## RbGaO2 [I-42d]
N12 results
V/N: 16 Å³ per atom

## Cu2CdGeS3Se [Cm]
HSE results
V/N: 21 Å³ per atom

## CrNi5 intermetallic [No. 216]
HSE results
remark: not the ground state
V/N: 12 Å³ per atom

## fcc Ir [Fm-3m], +1.6% uniaxial strain along [110]
vdW-DF-cx results
V/N: 14 Å³ per atom
expt.: unstrained Ir (Fm-3m): volume 14.15 Å³/atom (diffraction)

## HgCdTe2 [Cm]
GGA-PBEsol results
V/N: 34 Å³ per atom

## TiS (titanium(II) sulfide) [No. 194]
HISS results
V/N: 14 Å³ per atom
expt.: volume 15.18 Å³/atom (diffraction)

## PdTe [P42/mmc]
SevenNet-0 (machine-learned potential) results
remark: doubtful: it relaxed to a cell whose proportions differ from the given one's by over 8%
V/N: 26 Å³ per atom
expt.: PdTe (P63/mmc): volume 21.17 Å³/atom (diffraction)

## NbWSSe3 [No. 156]
BEEF-vdW results
V/N: 22 Å³ per atom

## Cs2KRhH6 [Fm-3m]
vdW-DF2 results
V/N: 18 Å³ per atom

## CoNiAu2Sn8 intermetallic [No. 139]
HSE results
V/N: 22 Å³ per atom

## platinum tin silicide (Pt5SnSi) [No. 123]
GGA-PBEsol results
V/N: 16 Å³ per atom

## PdTeSe [No. 156]
PET-MAD-S 1.6 (machine-learned potential) results
V/N: 23 Å³ per atom

## ordered MgS0.25Te0.75 [No. 31]
PBEsol+D3(BJ) results
V/N: 30 Å³ per atom

## V3In intermetallic [No. 123]
MACE-MPA-0 (machine-learned potential) results
V/N: 15 Å³ per atom

## YTlTeS [No. 12]
GGA-PBEsol results
V/N: 28 Å³ per atom

## Cu4As [I4/m]
HSE12 results
V/N: 13 Å³ per atom

## Pb3SnSTe3 [No. 160], uniaxial [0001] strain of +1%
r2SCAN+rVV10 results
V/N: 32 Å³ per atom

## Cu (copper), uniaxial [110] strain of -1%
r2SCAN+D3(BJ) results
V/N: 11 Å³ per atom
expt.: unstrained Cu (Fm-3m): volume 11.81 Å³/atom (diffraction)

## lead tin telluride (PbSnTe2) [No. 160], uniaxial [1-100] strain of +2.4%
CHGNet 0.3.0 (machine-learned potential) results
V/N: 35 Å³ per atom

## CrP (chromium monophosphide) [No. 109]
r²SCAN results
V/N: 12 Å³ per atom
expt.: CrP (Pnma): volume 12.47 Å³/atom (diffraction)

## half-Heusler TiPtSn
GGA-PBEsol results
V/N: 19 Å³ per atom
expt.: volume 19.48 Å³/atom (diffraction)

## ordered Ti0.5Zr0.5TaGe [No. 107]
PET-MAD-S 1.6 (machine-learned potential) results
V/N: 18 Å³ per atom

## MgSc2GeO6 [No. 164], ε_biax = -1.6% in the (0001) plane
r²SCAN results
V/N: 12 Å³ per atom

## ordered Al0.25Ga0.75P0.5As0.5 [No. 156], at 4 GPa
r2SCAN+D3(BJ) results
V/N: 20 Å³ per atom

## VS (vanadium(II) sulfide) [No. 187]
TM results
V/N: 13 Å³ per atom
expt.: VS (P63/mmc): volume 14.21 Å³/atom (diffraction)

## V5Pd intermetallic [No. 65]
HSE03 results
V/N: 13 Å³ per atom

## BeMgSi2P4 [No. 82]
HSE results
V/N: 19 Å³ per atom

## NiRe2O8 (nickel(II) perrhenate) [No. 164], ε_biax = +2% in the (0001) plane
r2SCAN+rVV10 results
V/N: 15 Å³ per atom

## Ag2CdPbSe2Te2 [Fmm2]
r²SCAN results
V/N: 32 Å³ per atom

## WCu4 [C2/m]
vdW-DF3-opt1 results
V/N: 13 Å³ per atom

## Ta4Au [Fmmm], -3% biaxial strain in the (010) plane
r²SCAN results
V/N: 17 Å³ per atom

## Si7C5 [No. 157]
r²SCAN results
V/N: 12 Å³ per atom